- orthorhombic InAl2N3 [Imm2]: HISS calculated lowest direct band-gap energy E_dir 3.852 eV
- Ge2PtS2Te2 [C2/m], sheet, 3 layers: HSE06+D3 calculated lowest direct band-gap energy E_dir 1.323 eV
- triclinic ordered In0.25Ga0.75P0.25Sb0.75 (010) surface [P1], 8.5 Å thick: r²SCAN calculated lowest direct band-gap energy E_dir 1.311 eV
- monoclinic ordered In0.2Ga0.4Al0.4P (010) surface [Cm], 7.8 Å thick: r²SCAN calculated lowest direct band-gap energy E_dir 1.854 eV
- tetragonal Sr2Ti2As2OF2 (100) surface [I4/mmm], 4.0 Å thick: HSE06 calculated lowest direct band-gap energy E_dir 0.869 eV
- RbLi2F3 [I4/mmm], (100) surface, 9.6 Å film: r²SCAN calculated lowest direct band-gap energy E_dir 6.737 eV
- orthorhombic LiZnCl3 [Cmc21], nanosheet, 1-layer: HSE06+D3(BJ) calculated lowest direct band-gap energy E_dir 6.313 eV
- Cs2Se [Fdd2]: PBEsol+D3(BJ) calculated lowest direct band-gap energy E_dir 2.176 eV
- rhombohedral GeSb2Te4 [R3m]: HSE06 calculated lowest direct band-gap energy E_dir 0.465 eV
- rhombohedral BaPbF6 [R-3]: PBEsol calculated lowest direct band-gap energy E_dir 3.188 eV
- tetragonal ordered Mg0.5Zn0.5O (001) surface [I41/amd], 10.6 Å thick: HSEsol calculated lowest direct band-gap energy E_dir 4.398 eV; vs experiment: Mg0.5Zn0.5O (alloy, P63mc): band gap = 4.5 eV (film)
- tetragonal Al2SiS (110) surface [I-42d], 15.7 Å thick: SCAN+rVV10 calculated lowest direct band-gap energy E_dir 0.900 eV
- orthorhombic BaBF5 (100) surface [Pmn21], 5.0 Å thick: HSE06 calculated lowest direct band-gap energy E_dir 9.005 eV
- monoclinic UB2O6 [C2/c], nanosheet, 2-layer-thick film: HSE12s calculated lowest direct band-gap energy E_dir 5.505 eV, hole effective mass mh* harmonically averaged over directions 6.297 mₑ
- barite-type TlO4Cl (001) surface, 7.5 Å thick: r²SCAN calculated lowest direct band-gap energy E_dir 5.634 eV
- monoclinic Na2ZnPH (100) surface [P21/m], 17.9 Å thick: TASK (remark: doubtful) calculated lowest direct band-gap energy E_dir 1.752 eV
- CaSn2Br6 [C2/m], sheet, 2 layers: r2SCAN-L calculated lowest direct band-gap energy E_dir 2.752 eV
- tetragonal LaAgO (100) surface [P4/nmm], 8.0 Å thick: MS0 calculated lowest direct band-gap energy E_dir 0.252 eV
- alpha-Ga2O3 [R-3c], (0001) surface, 4.5 Å film: HSE06@PBE calculated lowest direct band-gap energy E_dir 4.040 eV; vs experiment: bulk Ga2O3 (α (corundum), R-3c): smallest direct gap = 5.3 eV
- monoclinic Cd3Zn3S4Se2 (100) surface [C2], 18.1 Å thick: HSE12 calculated lowest direct band-gap energy E_dir 2.902 eV
- Y2Ge3N4O3 [P-421m], (100) surface, 7.8 Å film: HSE06 calculated lowest direct band-gap energy E_dir 2.034 eV
- tetragonal ordered Mg0.2Cd0.8O [I4/mmm]: HSE03 calculated lowest direct band-gap energy E_dir 2.099 eV
- Tl2ZrBr6, film with its surfaces parallel to the (001) planes, around 12 Å in thickness, indices relative to the ordered structure's axes, outermost Br exchanged for I: GW (G₀W₀@PBE) calculated lowest direct band-gap energy E_dir 4.404 eV
- orthorhombic InPbClI2 [Cmcm], nanosheet, 2-layer-thick film: HSE06 calculated lowest direct band-gap energy E_dir 3.132 eV
- Ba2SiO4 [P21/m]: HSE06 calculated lowest direct band-gap energy E_dir 6.013 eV
- rock salt ZnO (110) surface, 4.5 Å thick: HSE03 calculated lowest direct band-gap energy E_dir 0.312 eV; vs experiment: bulk ZnO (P63mc): band gap = 3.4 eV (298 K)
- monoclinic Zr2TiS6 [C2/m], nanosheet, 1-layer: HISS calculated lowest direct band-gap energy E_dir 2.014 eV
- rhombohedral SrIn2SnO6 (11-20) surface [R-3], 5.5 Å thick: r²SCAN calculated lowest direct band-gap energy E_dir 2.410 eV
- MgBi2F12 [P-1]: r2SCAN+D4 calculated lowest direct band-gap energy E_dir 3.402 eV
- trigonal Pb2CdSe3 (10-10) surface [P-3m1], 3.6 Å thick: HSE12 calculated lowest direct band-gap energy E_dir 1.629 eV
- rhombohedral Ga2Al2NP3 (11-20) surface [R3m], 7.3 Å thick: HISS calculated lowest direct band-gap energy E_dir 2.851 eV
- tetragonal MgAg2GeSe4 [I-4]: optB86b-vdW calculated lowest direct band-gap energy E_dir 0.461 eV